Simulation summary

crystal  symmetry  system  theory  remark  static dielectric constant  lab value
Ca2PH  P4/nmm  -  PBEsol  -  21.6  -
LiLa2AuO2Se2  P-4m2  -  PBEsol  doubtful  21.9  -
RbLiGeF6  P312  -  PBEsol  -  5.0  -
scheelite-type KTcO4  -  -1.6% biaxial strain parallel to (001)  PBEsol  -  5.7  -
argutite (GeO2)  -  -  PBEsol  -  13.9  static permittivity 14.5 (single crystal, in the basal plane, infrared reflectance)
MgCd2S3  P3m1  -  PBEsol  -  8.5  -
ScHOSe  P2_1/m  -  PBEsol  -  17.6  -
CsSrH3  Pm-3m  +2% uniaxial strain along [001]  PBEsol  -  19.2  -
ordered Hg0.25Zn0.75Se  I-42m  -  PBEsol  doubtful  13.7  -
Na4HgP2  R-3m  -0.75% uniaxial strain along [0001]  PBEsol  doubtful  9.8  -
C4Br4S3  P-1  -  r2SCAN+D3(BJ)  -  4.5  -
CuBiO2  P2_1/m  -2.25% biaxial strain parallel to (001)  PBEsol  doubtful  23.2  -
Cs2UO4  I4/mmm  +2.25% biaxial strain parallel to (001)  r²SCAN  -  15.0  -
rocksalt LiBr  -  -  LDA  -  11.4  static permittivity 13.295 (300 K)
ordered Ga0.2Al0.8N  Imm2  -  PBEsol  -  8.8  -
BaSiN2  I-42d  -  PBEsol  -  24.3  -